Crystal; Symmetry; Case; Method; Remark; Result; experiment
Li₂MgPbSe₄ (lithium magnesium lead selenide); I4̄, #82; -; HSE06; without LO-TO splitting; highest Γ-point phonon frequency 337 cm-1; -
Ti2ZrNi4Sb4; I-42m; -; PBEsol; -; incompressibility 125 GPa; -
H₄SnP₂F₂; C2/m, #12; -; PET-OMAD-S+D3(BJ) (machine-learned potential); without LO-TO splitting; highest Γ-point phonon frequency 2402 cm-1; -
Rb₂SeBr₄; I4/mmm, #139; +1% (110) biaxial strain; rSCAN; -; volume 38.9 Å³ per atom; -
KTl₃Br₄ (potassium thallium bromide); Pm3̄m, #221; -; PET-OMAD-S (machine-learned potential); -; volume 35.1 Å³ per atom; -
intermetallic BaLaCd₂Sn₂; P3̄m1, #164; -; r2SCAN; doubtful: it relaxed to a cell whose proportions differ from the given one's by over 8%; E_form -0.66 eV atom⁻¹; -
Sc4Co; I4/m; +1% biaxial strain in the (100) plane; r2SCAN; -; "c 3.255 Å; mass density 3.776 g/cm^3; mean distance to the closest neighbouring atom 2.695 Å; shortest bond length from Co to its first coordination sphere 2.675 Å; longest Co bond length in the first coordination shell 2.725 Å; relative change in the (100) interplanar spacing -1.482 %"; -
Ga₄AsN₃; P4̄3m, #215; -; r2SCANh; -; theoretical E_gap 0.00 eV; -
Ti₂HgI₂Br₂; C2/m, #12; -; LDA; -; E_form -1.10 eV atom⁻¹; -
AlIn₃P₃Sb; Pm, #6; uniaxially strained by +1.2% along [100]; HSE06; -; theoretical E_gap 0.81 eV; -
K₂AgNbO₄ (potassium silver niobium oxide); I4̄, #82; -; PBEsol; -; E_form -1.85 eV atom⁻¹; -
D022 TaPt3; I4/mmm; -; HSE06; -; volume 15.5 Å³ per atom; TaPt3 (Pmmn): volume 15.39 Å³/atom (diffraction)
GePb₂Si₂C₄Sn; P1, #1; -; PET-OMAD-S (machine-learned potential); -; "G_Hill 71.11 GPa; Hill-averaged Young's modulus 177.6 GPa; maximum zone-centre vibrational frequency of the computational cell 726.1 cm-1; ΔE_mix vs. I4̄ GeSi₄C₄Sn and I4̄ GePb₄C₄Sn 31.54 meV/atom; νH 0.248; polycrystalline longitudinal sound velocity 5.380 km s⁻¹"; -
Ba₂TlTaO₆ (barium thallium tantalum oxide); Fm3̄m, #225; -; PBEsol; -; lowest ω_opt(Γ) (< 0 if imaginary) -112.3 cm-1; -
Cd₄Zn₃S₆Se; R3m, #160; -; HSE06; -; theoretical E_gap 1.72 eV; -
Cd4SSeTe2; P-42m; +2.25% shear strain between [001] and [100]; PBEsol; -; lowest ω_opt(Γ) (< 0 if imaginary) 37.95 cm-1; -
intermetallic HfPdCuIn; F4̄3m, #216; +1.5% (110) biaxial strain; PBEsol; -; lowest ω_opt(Γ) (< 0 if imaginary) 98.74 cm-1; -
PtNi₃O₆ (platinum nickel oxide); R3, #146; +1% (0001) biaxial strain; MACE-MPA-0 (machine-learned potential); -; volume 10.4 Å³ per atom; -
Sr₂OS; R3̄m, #166; in the unit cell of Ba₂OS; LAK; -; theoretical direct band gap 2.942 eV; -
intermetallic TaNb₂V₂; Cm, #8; -; r2SCAN; -; volume 16.2 Å³ per atom; -
Mg₄Hg₂Se₄TeS; Cm, #8; -; PBEsol; -; volume 27.4 Å³ per atom; -
K₂CdSiTe₄; I4̄2m, #121; +3.6% shear, axes [110] and [001]; r2SCAN+D4; -; "mean high-frequency relative permittivity 6.036; long-wavelength refractive index n∞ averaged over polarisation directions 2.457"; -
HgCd₂SSe₂; P3m1, #156; -; Stillinger-Weber (force field); -; lowest ω_opt(Γ) (< 0 if imaginary) 49.80 cm-1; -
Sb₂Se₂Te; R3̄m, #166; uniaxially strained by -1% along [112̄0]; PET-OMat-S+D3(BJ) (machine-learned potential); -; volume 28.1 Å³ per atom; unstrained Sb2Se2Te (R3m): volume 28.79 Å³/atom (diffraction)
Hf2CSi; Pmn21; -; MS1; -; E_form -0.43 eV atom⁻¹; -
intermetallic YHfPdCu; F4̄3m, #216; -; SevenNet-0 (machine-learned potential); -; E_form -0.39 eV atom⁻¹; -
Ba3AsBr3; Pm-3m; -; r2SCAN; -; volume 41.4 Å³ per atom; -
Rb₂CuAuO₄ (rubidium copper gold oxide); Amm2, #38; -; r2SCAN; doubtful; hole effective mass mh* harmonically averaged over directions 2.188 m0; -
CaGeI₄; C2/m, #12; -; vdW-DF2; without LO-TO splitting; highest Γ-point phonon frequency 185 cm-1; -
ClF; P21/c; -; LDA; doubtful: it relaxed to a cell whose proportions differ from the given one's by over 8%; volume 16.1 Å³ per atom; -
ScAgTe₂ (scandium silver telluride); P4̄m2, #115; -; r2SCAN+D3(BJ); -; volume 31.0 Å³ per atom; -
Mg₂Hg₄Se₃S₃; P1, #1; -; rSCAN; doubtful: it includes the strain energy of another functional's geometry; ΔE_mix vs. Imm2 MgHg₂S₃ and Imm2 MgHg₂Se₃ -3.286 meV/atom; -